When Heusler MnCo2Si is calculated with DFT (LDA), the Debye temperature from elastic constants is 588.7 K. As measured, it has a Debye temperature of 520 K (calorimetric, low-temperature specific heat). When trigonal HgZn3S3Se (space group P3m1) is calculated with optB88-vdW, the Debye temperature from elastic constants is 246.3 K. We ran MACE-MPA-0 (machine-learned potential) on orthorhombic In2GaPAs2 (space group Imm2) and found that its Debye temperature from elastic constants is 252.8 K. When rock salt HgS is calculated with revPBE, the Debye temperature from elastic constants is 192.2 K. In the lab, HgS (phase not stated) shows a Debye temperature of 152 K (calorimetric, extrapolated to 0 K).